Calculated properties

DFT-PBEsol run on PbFeO(BO3) (space group Pnma) finished: mean atomic volume = 12.1 Å³/atom [lab value: volume = 12.43 Å³/atom (diffraction)]
revPBE+D3 run on CeIr2 (space group Fd-3m) finished: formation energy = -0.70 eV/atom
r²SCAN0 run on D0a NbNi3 finished: lattice constant a = 4.198 Å, b-axis lattice constant = 4.997 Å, c = 4.474 Å [lab value: a = 4.25, b = 5.11, c = 4.54 Å (diffraction, on the paper's own axes)]
PBE0 run on K4Nb6O17 (space group Pna21), on the r2SCAN structure finished: theoretical VBM–CBM gap = 5.08 eV [lab value: band gap = 3.4 eV (layered structure)]
PBE0 run on CaZn2 (space group Imma) finished: formation energy = -0.26 eV/atom [lab value: formation enthalpy = -22.5 kcal/mol (298 K)]
r²SCAN+D4 run on pyrochlore Y2Ti2O7 (space group Fd-3m) finished: highest Γ phonon frequency (with NAC) = 791 1/cm
DFT-r2SCAN run on SmAlO3 (space group Pnma), on the r2SCAN+rVV10 structure finished: clamped-ion dielectric permittivity ε(∞) = 4.10
RPBE run on alpha-Mn2O3 (space group Pbca) finished: μ_spin(Mn) = 3.23 μB [lab value: ordered moment = 3.3 μB (for Mn, 2 K, neutron powder diffraction)]
vdW-DF2 run on Ba3Sr2Ti5O15 (space group C2/m) finished: lattice constant a = 17.168 Å, b-axis lattice constant = 5.730 Å, c = 7.017 Å, lattice parameter β = 105.79 deg
RPBE run on yttrium gallium garnet (Y3Ga5O12) finished: formation energy = -2.36 eV/atom
rev-vdW-DF2 run on orthorhombic Ba2SiO4 (space group Pnma) finished: lattice constant a = 7.510 Å, b-axis lattice constant = 5.792 Å, c = 10.240 Å [lab value: a = 7.513, b = 5.772, c = 10.225 Å (diffraction, on the paper's own axes)]
vdW-DF-cx run on hexagonal Laves phase ScFe2 (space group P6_3/mmc) finished: formation energy = -0.28 eV/atom